Li2PdH4 (I4/mmm) by HSE06 -> theoretical widest gap in the density of states around E_F 2.433 eV, theoretical E_LUMO − E_HOMO 2.433 eV
Ba2 O9 Sn1 Sr1 Zr2 (Cmmm), chlorine on the oxygen site (site 2 of 4), substitution level 1/18 by optB86b-vdW -> theoretical widest gap in the density of states around E_F 2.331 eV, theoretical E_LUMO − E_HOMO 0.000 eV
ordered In0.5GaAl0.5O3 (R3) by AM05 -> theoretical widest gap in the density of states around E_F 2.696 eV, theoretical E_LUMO − E_HOMO 2.696 eV
As3 P1 (R-3m), bismuth on the phosphorus site, substitution level 1/8 by PBE0 (remark: doubtful) -> theoretical widest gap in the density of states around E_F 0.407 eV, theoretical E_LUMO − E_HOMO 0.407 eV
Li2NbBiO6 (R3), neutral Bi vacancy, 40-atom cell by PBEsol -> theoretical widest gap in the density of states around E_F 0.805 eV, theoretical E_LUMO − E_HOMO 0.000 eV
ordered Sn0.5Ge0.5O2 (Cmmm), neutral oxygen monovacancy (next to 1 Ge and 2 Sn), 24-atom supercell by PBEsol -> theoretical widest gap in the density of states around E_F 1.418 eV, theoretical E_LUMO − E_HOMO 1.418 eV
beta-Ga2Se3 (Cc), Si substituting for Ga (site 1 of 2), 25% Si by r²SCAN -> theoretical widest gap in the density of states around E_F 0.627 eV, theoretical E_LUMO − E_HOMO 0.000 eV [lab value: undoped Ga2Se3 (β, Cc): band gap = 1.96 eV (300 K, indirect, electroabsorption)]
Hf1 S2 Se2 Sn1 (P3m1) by r2SCAN+D3(BJ) -> theoretical widest gap in the density of states around E_F 0.987 eV, theoretical E_LUMO − E_HOMO 0.987 eV
ordered GaSe0.5S0.5 (P-6m2) by PBE0 -> theoretical widest gap in the density of states around E_F 2.820 eV, theoretical E_LUMO − E_HOMO 2.820 eV
Cd3ZnSe2Te2 (P3m1), neutral Cd-on-Se antisite (next to 3 Cd and 1 Zn), 32-atom cell by r²SCAN -> theoretical widest gap in the density of states around E_F 0.460 eV
Ge2SiN4 (I-42d), neutral N vacancy, 28-atom cell by r2SCAN0 -> theoretical widest gap in the density of states around E_F 1.881 eV, theoretical E_LUMO − E_HOMO 0.000 eV
willemite-II Si3N4 (I-43d) by PBE0 -> theoretical widest gap in the density of states around E_F 6.294 eV, theoretical E_LUMO − E_HOMO 6.294 eV [lab value: Si3N4 (amorphous): band gap = 5.0 eV (stoichiometric)]
ordered Mg0.5Zn0.5WO4 (P2), nitrogen on the oxygen site (site 3 of 4), substitution level 1/16 by HSE06@PBE -> theoretical widest gap in the density of states around E_F 2.367 eV, theoretical E_LUMO − E_HOMO 1.868 eV, total spin moment m_s of the cell 1 μ_B, highest spin magnetic moment among all atomic sites 0.243 μ_B
ordered Hf0.75Zr0.25O2 (Pmm2), nitrogen on the oxygen site (site 3 of 6), 12.5% N-doped by PBE (remark: doubtful: the moment doesn't fit the electron count, so bands are partly filled on this k-mesh) -> theoretical widest gap in the density of states around E_F 2.958 eV, theoretical E_LUMO − E_HOMO 0.000 eV
H3AlS3 (P212121), neutral S vacancy (site 1 of 3), 28-atom cell by HSE06@PBE -> theoretical widest gap in the density of states around E_F 3.881 eV, theoretical E_LUMO − E_HOMO 3.881 eV
Mo1 O6 Sr2 Zn1 (I4/m), neutral oxygen monovacancy (6-fold site), 30-atom supercell by HSE06 -> theoretical widest gap in the density of states around E_F 1.990 eV, theoretical E_LUMO − E_HOMO 0.481 eV, total spin moment m_s of the cell 2 μ_B, highest spin magnetic moment among all atomic sites 0.508 μ_B [lab value: undoped Mo1 O6 Sr2 Zn1 (I4/m): band gap = 2.7 eV (powder, diffuse reflectance)]